First-principles data

Experiment gives SrNbO3 (Pnma) a volume of 13.07 Å³/atom (diffraction). With DFT-PBEsol, we obtain for orthorhombic SrNbO3 a V/N of 12.9 A^3/atom.
With CHGNet 0.3.0 (machine-learned potential), we obtain for La2ScTiO6 (space group P4/mmm) (at 8 GPa) a V/N of 12.5 A^3/atom.
Experiment gives unstrained AlCu (η, C2/m) a density of 5.31 g/cm³. Calculations on AlCu (space group No. 166) (uniaxially strained by -1.2% along [0001]) with DFT-PBEsol yield a length of lattice vector a of 2.760 Å, a lattice constant c of 12.07 Å, a crystallographic density Dx of 5.667 g/cc, a mean nearest-neighbor separation of 2.566 Å, a shortest Al–X distance (X in the first shell) of 2.566 Å and a longest Al bond length in the first coordination shell of 2.760 Å.
With EAM (force field), we obtain for Ni3Cu4 (space group No. 139) (under an applied pressure of 4 GPa) a V/N of 11.3 A^3/atom.
With r2SCAN+rVV10, we obtain for ReSeTe (space group No. 164) a magnetization M of 0.32 μ_B/atom.
Calculations on HfTiN (space group No. 65) with DFT-PBE yield an electronic density of states near the Fermi level (within about 0.2 eV) of 0.463 states/eV per atom.
With MACE-MPA-0 (machine-learned potential), we obtain for Pb2SnTiO6 (space group No. 25) a modulus of rigidity (Hill average) of 33.32 GPa, a modulus of elasticity (Hill average) of 86.75 GPa, a Poisson's ratio from the Hill-averaged bulk and shear moduli of 0.302, a longitudinal wave speed cL in a polycrystal of 3.933 km/s, a polycrystalline shear wave velocity of 2.095 km/s and an elastic Debye temperature θD of 283.8 K.
With DFT-PBE, we obtain for Li6SbBi (space group R-3m) (-0.5% biaxial strain in the (0001) plane) a CBM effective mass of 0.33 m0.